According to rigid-ion Morse (force field), rutile SnO2 (P42/mnm) (remark: without LO-TO splitting) has a maximum zone-center phonon frequency (no LO-TO splitting) of 857 cm-1. When it is measured, the highest zone-centre phonon is 776 cm⁻¹ (rutile, B2g Raman). At the CHGNet 0.3.0 (machine-learned potential) level, WC-type WN (ε_biax = -1% in the (11-20) plane) (remark: without LO-TO splitting) shows a maximum zone-center phonon frequency (no LO-TO splitting) of 318 cm-1. At the PET-OMAD-S (machine-learned potential) level, RhCu3 (Cmmm) (ε_biax = -0.75% in the (001) plane) (remark: without LO-TO splitting) shows a maximum zone-center phonon frequency (no LO-TO splitting) of 280 cm-1. At the GGA-PBE level, Tl2CdSnTe4 (I-42m) (remark: without LO-TO splitting) shows a maximum zone-center phonon frequency (no LO-TO splitting) of 178 cm-1. According to MACE-MPA-0 (machine-learned potential), Mn3PO7 (R3m) (remark: without LO-TO splitting) has a maximum zone-center phonon frequency (no LO-TO splitting) of 955 cm-1. According to DFT-LDA, rock-salt TiN (Fm-3m) (-0.75% axial strain in the [110] direction) (remark: without LO-TO splitting) has a maximum zone-center phonon frequency (no LO-TO splitting) of 562 cm-1. At the GGA-PBE level, TiAl2 (Cmmm) (ε_biax = -1.2% in the (001) plane) (remark: without LO-TO splitting) shows a maximum zone-center phonon frequency (no LO-TO splitting) of 356 cm-1. At the GGA-PBEsol level, ordered SrZr0.5Ti0.5O3 (Fm-3m) (remark: without LO-TO splitting) shows a maximum zone-center phonon frequency (no LO-TO splitting) of 844 cm-1. According to PET-OMat-S+D3(BJ) (machine-learned potential), Cd2HgS3 (I-4m2) (remark: without LO-TO splitting) has a maximum zone-center phonon frequency (no LO-TO splitting) of 280 cm-1. According to PET-OMAD-S (machine-learned potential), cubic CsPbBr3 (Pm-3m) (+1.5% uniaxial strain along [110]) (remark: without LO-TO splitting) has a maximum zone-center phonon frequency (no LO-TO splitting) of 97 cm-1. According to PET-OMAD-S+D3(BJ) (machine-learned potential), Hg2SSe (P3m1) (remark: without LO-TO splitting) has a maximum zone-center phonon frequency (no LO-TO splitting) of 280 cm-1. At the GGA-PBEsol level, Ru2WVO8 (Cmmm) (remark: without LO-TO splitting) shows a maximum zone-center phonon frequency (no LO-TO splitting) of 745 cm-1. According to MACE-MPA-0 (machine-learned potential), MgNi2O4 (Fd-3m) (remark: without LO-TO splitting) has a maximum zone-center phonon frequency (no LO-TO splitting) of 558 cm-1. According to SevenNet-l3i5 (machine-learned potential), In2GaAs3 (Imm2) (ε_biax = +2% in the (001) plane) (remark: without LO-TO splitting) has a maximum zone-center phonon frequency (no LO-TO splitting) of 217 cm-1. At the MACE-MPA-0 (machine-learned potential) level, Co3Ag (Pmmm) (remark: without LO-TO splitting) shows a maximum zone-center phonon frequency (no LO-TO splitting) of 208 cm-1. According to MACE-MPA-0 (machine-learned potential), ordered Ta0.2Nb0.8N (P-6m2) (remark: without LO-TO splitting) has a maximum zone-center phonon frequency (no LO-TO splitting) of 560 cm-1. According to PET-MAD-S 1.6 (machine-learned potential), Hf2VTaSi4 (Pmmm) (remark: without LO-TO splitting) has a maximum zone-center phonon frequency (no LO-TO splitting) of 380 cm-1. According to PET-OMat-S (machine-learned potential), LiFeAsO4 (I-4) (remark: without LO-TO splitting) has a maximum zone-center phonon frequency (no LO-TO splitting) of 763 cm-1. At the GGA-PBEsol level, CaAg2O2 (I41/amd) (remark: without LO-TO splitting) shows a maximum zone-center phonon frequency (no LO-TO splitting) of 563 cm-1. At the GGA-PBEsol level, CdZn2Te3 (I-4m2) (+3% shear strain between [001] and [110]) (remark: without LO-TO splitting) shows a maximum zone-center phonon frequency (no LO-TO splitting) of 185 cm-1. According to bond-order (force field), 2H-GaAs (remark: without LO-TO splitting) has a maximum zone-center phonon frequency (no LO-TO splitting) of 309 cm-1. Experimentally, GaAs (P63mc) has a highest zone-centre phonon of 267 cm⁻¹ (nanostructure, Raman scattering at room temperature). According to SevenNet-l3i5 (machine-learned potential), ordered Si0.25Ge0.75S2 (C2) (remark: without LO-TO splitting) has a maximum zone-center phonon frequency (no LO-TO splitting) of 519 cm-1. At the CHGNet 0.3.0 (machine-learned potential) level, L10 NiFe (P4/mmm) (+0.75% axial strain in the [001] direction) (remark: without LO-TO splitting) shows a maximum zone-center phonon frequency (no LO-TO splitting) of 162 cm-1. According to GGA-PBEsol, ordered Mg0.5Zn0.5O (R3m) (ε_biax = +1.6% in the (0001) plane) (remark: without LO-TO splitting) has a maximum zone-center phonon frequency (no LO-TO splitting) of 531 cm-1.